{"formula": "Ni2GaGe", "sg": "Pmm2", "case": "no spin", "xc": "DFT (r2SCAN)", "volume [Å3/atom]": 14}
{"formula": "melilite-type CoK₂O₇V₂", "case": "temperature: 300", "xc": "hybrid DFT (HSE06)", "remark": "without scattering by spins", "lattice thermal conductivity (LTC) along the highest-LTC direction, HSE06-BTE, 300 K [W/m-K]": 1.24, "average isotopically pure lattice thermal conductivity at room temperature (BTE, HSE06) [W/m-K]": 1.03, "HSE06 lattice thermal conductivity in the a direction at room temperature from the phonon BTE [W/m-K]": 1.24, "κL along b at room temperature (BTE, HSE06) [W/m-K]": 1.24, "lattice thermal cond. κ_latt ∥ c (T = 300 K, HSE06, Boltzmann eq.) [W/m-K]": 0.60}
{"formula": "AsIMgZn", "sg": "P-3m1", "xc": "hybrid DFT (HSE06)", "calculated minimum direct band gap [eV]": 1.81}
{"formula": "BBe₂LiO₄", "sg": "I-4", "xc": "DFT (r2SCAN)", "volume [Å3/atom]": 7}
{"formula": "HfW3", "sg": "Immm", "xc": "DFT (r2SCAN)", "calculated band gap [eV]": 0.0}
{"formula": "ZnSb2", "sg": "P41212", "case": "(104) surface", "xc": "DFT (r2SCAN)", "γ_surf [J/m²]": 0.5}
{"formula": "H₄O₂SrY₂", "sg": "I4/mmm", "xc": "hybrid DFT (HSE06)", "calculated minimum direct band gap [eV]": 3.08}
{"formula": "Al₂Cu₂SeTe₃", "sg": "C2", "xc": "DD-RSH-CAM with spin-orbit coupling", "calculated DD-RSH-CAM Eg(min. direct) − Eg(fundamental) [eV]": 0.00}
{"formula": "Co₃Ni", "sg": "P6₃/mmc", "xc": "DFT (r2SCAN)", "rigidity modulus [GPa]": 114, "modulus of elasticity [GPa]": 293}
{"formula": "CdF₁₃H₈K₇Mg₆", "sg": "P-4m2", "xc": "TASK", "calculated direct–fundamental bandgap difference (TASK) [eV]": 3.05}
{"formula": "wilkmanite (trinickel tetraselenide)", "xc": "DFT (r2SCAN)", "rigidity modulus [GPa]": 37, "modulus of elasticity [GPa]": 96}
{"formula": "Mg₂N₂Zn", "sg": "I4/mmm", "xc": "r2SCANh", "volume [Å3/atom]": 12}
{"formula": "indium vanadate", "sg": "P2₁/m", "xc": "r2SCAN+U", "volume [Å3/atom]": 13, "experiment": "InVO4 (Cmcm): volume 13.53 Å³/atom (diffraction)"}
{"formula": "chromium nitride", "sg": "P-6m2", "xc": "DFT (r2SCAN)", "largest atomic magnetic moment [Bohr magnetons]": 1.79, "net magnetization [T]": 0.00, "magnitude of the spin polarization at the Fermi level [%]": 0.00, "energy of the lowest non-ferromagnetic order relative to the ferromagnetic state [meV per magnetic atom]": -78, "experiment": "CrN (orthorhombic, Pnma): ordered moment 2.4 μB (for Cr)"}
{"formula": "As₂Cd₂GaInSSe₂Zn", "sg": "Cm", "xc": "DFT (r2SCAN)", "bulk modulus B0 [GPa]": 60}
{"formula": "BaO₈Si₂Sr₃", "sg": "P-1", "xc": "DFT (r2SCAN)", "enthalpy of formation [eV per atom]": -3.3}
{"formula": "Al₃BBe₂S₈", "sg": "P-4", "xc": "DFT (LDA)", "TD-DFT reflectivity R at λ = 58.4 nm [%]": 12.6, "TD-DFT reflectivity R at λ = 30.4 nm [%]": 0.28, "absorption length at 58.4 nm (TDDFT) [nm]": 17.9, "absorption length at 30.4 nm (TDDFT) [nm]": 278.4}
{"formula": "Al₂CuKTe₄", "sg": "I4₁/acd", "xc": "hybrid DFT (HSE06)", "calculated band gap [eV]": 2.6}
{"formula": "GeTe₄Y₅", "sg": "I4/m", "xc": "r2SCAN+rVV10", "rigidity modulus [GPa]": 37, "modulus of elasticity [GPa]": 93}
{"formula": "GaNbPt", "sg": "F-43m", "xc": "DFT (r2SCAN)", "magnetic moment [Bohr magnetons per atom]": 0.0}
{"formula": "Sn2OIF", "sg": "P21/m", "xc": "DFT (r2SCAN)", "density [g/cm³]": 5.68, "energy relative to competing phases [meV/atom]": 52, "cohesive energy (E_coh) [eV per atom]": 3.69}
{"formula": "F₂O₆S₂Se₄", "sg": "C2/m", "xc": "derived from the Bethe-Salpeter equation (on r2SCAN's bands) and from G0W0 with the Bethe-Salpeter equation (from r2SCAN)", "S–T gap normalized to the singlet excitation energy [%]": 42}
{"formula": "LaO₆SbSi", "sg": "P-6c2", "xc": "r2SCAN, Reuss's bound at 300 K", "Reuss bulk modulus KR at room temperature (r2SCAN) [GPa]": 156.2}
{"formula": "CaAuAl", "sg": "Pnma", "xc": "DFT (r2SCAN)", "magnetic moment [Bohr magnetons per atom]": 0.0}